Simulation summary

rucklidgeite (PbBi2Te4) by rev-vdW-DF2 -> cell parameter a 4.471 Å, c 42.14 Å, mass density 7.755 g/cc, mean NN distance 3.154 Å, avg. interlayer spacing 14.05 Å; vs experimental value: a = 4.442, c = 41.778 Å (powder X-ray diffraction), density = 7.92 g/cm³ (trigonal)
Si4GeC3 in P-43m, No. 215 by r²SCAN (remark: doubtful) -> near-Fermi-level density of states (DOS, window half-width ≈ 0.4 eV) 0.078 states/eV per atom